DFT (r2SCAN) run on Ir2ZnAl in P4/mmm finished: bulk modulus = 243 GPa
DFT (r2SCAN) run on cubic perovskite SrSnO₃ finished: volume = 13.4 Å³ per atom [observed: SrSnO3 (Pnma): volume 13.13 Å³/atom (diffraction)]